{"formula": "Ta4Si3N8", "sg": "P63/mmc", "case": "(11-22) surface", "xc": "r2SCAN", "work function [eV]": 3.8}
{"formula": "tetragonal PbSm₂ZrO₇", "sg": "P4̄m2, #115", "xc": "r2SCAN", "density [g/cm³]": 7.68, "energy above competing phases [meV/atom]": 4}
{"formula": "tetragonal LaCuBi₂", "sg": "P4/nmm, #129", "case": "(103) surface plane", "xc": "r²SCAN+rVV10", "surface energy [J/m²]": 0.9}
{"formula": "rhombohedral Bi", "xc": "r²SCAN+rVV10", "volume [Å³ per atom]": 36, "observed": "volume 35.38 Å³/atom (diffraction)"}
{"formula": "tetragonal NaInSe₂", "sg": "I4̄2d, #122", "xc": "HSE06", "calculated least direct gap [eV]": 2.38, "calculated band gap with spin-orbit coupling [eV]": 2.31}
{"formula": "CuAl3TeS4", "sg": "C2", "xc": "HSE06", "calculated band gap [eV]": 2.5}
{"formula": "Zn10Ti19O48", "sg": "P2/m", "xc": "HSE06", "formation energy [eV per atom]": -2.7}
{"formula": "orthorhombic Cr₅O₁₂", "sg": "Pbcn, #60", "case": "(100) surface plane, on: anion", "xc": "r²SCAN+U", "adsorption energy of H on an anion [eV]": -0.99}
{"formula": "orthorhombic NiIr₂Sn₃", "sg": "Cmmm, #65", "xc": "r2SCAN", "shear modulus [GPa]": 73, "Young's modulus [GPa]": 189}
{"formula": "cubic CaSiO₃ perovskite", "xc": "PBEsol", "formation energy [eV per atom]": -3.0, "observed": "CaSiO3 (β-wollastonite, P-1): formation enthalpy -390.9 kcal/mol"}
{"formula": "Os4ZnAl6Si", "sg": "C2", "xc": "r2SCAN", "formation energy [eV per atom]": -0.5}
{"formula": "tetragonal Ru₂Al₃", "sg": "I4/mmm, #139", "xc": "r2SCAN", "volume [Å³ per atom]": 14}
{"formula": "Ga2HfO5", "sg": "Cmcm", "xc": "r²SCAN, of the electrons alone, at long wavelengths", "birefringence": 0.050, "refractive index": 1.948}
{"formula": "monoclinic Y₃NiPd", "sg": "C2/m, #12", "xc": "r2SCAN", "bulk modulus [GPa]": 66}
{"formula": "trigonal Re₂BC", "sg": "P3̄m1, #164", "xc": "a learned potential, on a structure that the potential relaxed and DFT didn't", "volume by a learned potential, on a structure that it relaxed and DFT didn't [Å³ per atom]": 10.13, "formation energy by a learned potential, on a structure that it relaxed and DFT didn't [eV per atom]": -0.133, "energy above rivals by a learned potential, on a structure that it relaxed and DFT didn't [meV per atom]": 46}
{"formula": "monoclinic CsTa₂₀Te₃Se₅", "sg": "Cm, #8", "xc": "r²SCAN+rVV10, with faces that a learned potential relaxed and DFT didn't", "formation energy of a 5 nm particle, from slabs that a learned potential relaxed and DFT didn't [eV per atom]": -0.233}
{"formula": "MnAs2", "sg": "Pa-3", "case": "(100) surface", "xc": "r2SCAN", "surface energy [J/m²]": 0.7}
{"formula": "trigonal AcHf₂N₃", "sg": "P3̄m1, #164", "xc": "PBEsol", "volume [Å³ per atom]": 14}
{"formula": "orthorhombic Hf₂Re", "sg": "Cmcm, #63", "case": "(011) surface plane", "xc": "r2SCAN", "work function [eV]": 3.8}
{"formula": "monoclinic PbCdI₄", "sg": "P2₁/c, #14", "case": "ion: Mn2+", "xc": "r²SCAN+U, scaled to measurement", "energy of Mn²⁺'s emission from r2SCAN+U [eV]": 2.28}
{"formula": "Nb3Sn", "sg": "P4/mmm", "xc": "r2SCAN", "volume [Å³ per atom]": 19, "observed": "Nb3Sn (Pm-3n): volume 18.49 Å³/atom (diffraction)"}
{"formula": "monoclinic ZrTa₂O₇", "sg": "C2/c, #15", "case": "H interstitial (Hᵢ)", "xc": "r²SCAN, against HSE06's band edges", "defect's donor level, below the conduction-band bottom [eV]": 0.51, "defect's acceptor level, above the valence-band top [eV]": 4.34, "defect's deepest level, from the nearer band edge [eV]": 0.51, "formation energy of interstitial H⁺ at the valence-band top, from H2 gas [eV]": -2.49}
{"formula": "rhombohedral Rb₂Ba₄Mn₅TeO₁₈", "sg": "R3̄m, #166", "xc": "r²SCAN+U", "shear modulus [GPa]": 60, "Young's modulus [GPa]": 151}
{"formula": "trigonal Y₈Ir", "sg": "P3̄m1, #164", "xc": "r2SCAN", "remark": "the magnetic order is undecided", "largest atomic moment [μB]": 0.34, "magnetisation [T]": 0.00, "size of the spin polarisation at Fermi level [%]": 0.00, "lead of parallel spins over the best other order [meV per magnetic atom]": -3}